Simulation summary

HfVTe₄ (space group No. 10), 2D sheet, 1 ML by PBE+D3(BJ) → density of states N(E) averaged over approximately EF ± 0.2 eV 0.524 states/eV per atom, degree of spin polarisation around EF 56.70 %, maximum site-projected spin moment 1.504 μB
WPb₂ (space group No. 180), (0001)-oriented surface, 7.6 Å thick by PBE → density of states N(E) averaged over approximately EF ± 0.2 eV 1.334 states/eV per atom
monoclinic CoGe (space group C2/m), (100) surface, 11.3 Å film by r²SCAN → density of states N(E) averaged over approximately EF ± 0.2 eV 0.602 states/eV per atom
V3RuCo2Si3 (space group Imm2), (100) surface, 3.9 Å film by PBEsol → density of states N(E) averaged over approximately EF ± 0.2 eV 1.127 states/eV per atom
FeNiB (space group Ima2), (010) surface, 10.0 Å film by PBEsol → density of states N(E) averaged over approximately EF ± 0.2 eV 0.790 states/eV per atom, degree of spin polarisation around EF -45.83 %, maximum site-projected spin moment 2.585 μB
L10 CoNi by LDA → density of states N(E) averaged over approximately EF ± 0.2 eV 1.142 states/eV per atom, mean Fermi speed 3.161 10⁵ m/s, degree of spin polarisation around EF -72.46 %, maximum site-projected spin moment 1.635 μB [expt.: CoNi (alloy, Fm-3m): ordered moment = 1.8 μB (for Co, neutron diffuse scattering)]
AuCd, (11-20) film, about 8 Å thick by PBE+D4 (remark: doubtful) → density of states N(E) averaged over approximately EF ± 0.2 eV 0.456 states/eV per atom
TiNbGe₂Si₂ (space group No. 5), (100)-oriented surface, 4.3 Å thick by PBE → density of states N(E) averaged over approximately EF ± 0.2 eV 0.524 states/eV per atom